DFT results

r²SCAN+rVV10 predicts that Si₂C₃ [#44] (external pressure of 2 GPa) has an a of 2.726 Å, a cell length b of 2.731 Å, a c-axis length of 27.21 Å, a density ρ of 3.023 g/cm3, an average nearest-neighbor distance ⟨dNN⟩ of 1.776 Å and a minimum first-shell coordination distance d_min of C of 1.605 Å.
r2SCAN predicts that Be₃MgSe₄ [#215] ((001) in-plane biaxial strain of +3%, no out-of-plane cell relaxation) has a CBM effective mass of 0.43 m_e.
M06-SX predicts that Hg₃BeS₄ [#215] has a calculated Eg (direct) of 1.703 eV.
PET-OMat-S (machine-learned potential) gives NiAu2AgIn2 [R3m] a lowest Γ-point phonon frequency excluding acoustic modes (imaginary reported as negative) of 40.41 cm-1.
PET-OMat-S (machine-learned potential) predicts that Ge4SnS2Se3 [R-3m] has a lowest Γ-point phonon frequency excluding acoustic modes (imaginary reported as negative) of -108.3 cm-1.
As measured, unstrained Cu2ZnGeS4 (I-4) has a refractive index of 2.65 (at 886 nm, variable-angle spectroscopic ellipsometry). r2SCAN gives stannite copper zinc germanium sulfide [#121] ([001]–[100] shear strain: +3%) a photon energy at which the absorption coefficient reaches 10 μm⁻¹ of 1.849 eV, a 589 nm reflectivity of 26.44 %, an index of refraction at 589 nm of 2.973, an extinction coefficient at 589 nm of 0.618, an index of refraction at 193 nm of 2.431 and an extinction coefficient at 193 nm of 1.559.
PBEsol predicts that CuK₂ [#191] has a lowest Γ-point phonon frequency excluding acoustic modes (imaginary reported as negative) of -52.83 cm-1.
LAK predicts that Ga3Al5N7Sb [P3m1] (remark: doubtful: it includes the strain energy of another functional's geometry) has an enthalpy of formation of -1.0 eV atom⁻¹.
PET-MAD-S 1.6 (machine-learned potential) gives Al₇P₂As₃Sb₂ [#8] an enthalpy of formation of -0.5 eV atom⁻¹.
GFN1-xTB (tight binding) gives GaB₃N₄ [#44] (external pressure of 4 GPa) a calculated Eg (direct) of 1.315 eV.
r2SCAN gives BiAgCa [#187] a DOS within ~0.2 eV of EF of 0.184 states/eV per atom.
r2SCAN gives YCsS₂ [#194] an enthalpy of formation of -2.2 eV atom⁻¹.
LDA gives CrSi [P213] (-3% uniaxial strain along [110]) a DOS within ~0.2 eV of EF of 1.045 states/eV per atom.
OFR2 predicts that In₃Au₄Sb₃ [#156] ((0001) in-plane biaxial strain of +2%, no out-of-plane cell relaxation) has a calculated band gap of 0.0 eV.
DD-RSH-CAM gives C₁₄H₁₄F₂N₂OZn [#2] a calculated band gap of 4.3 eV.
SevenNet-0 (machine-learned potential) predicts that MoCu3RuNi3 [Amm2] has a bulk modulus B0 of 208 GPa.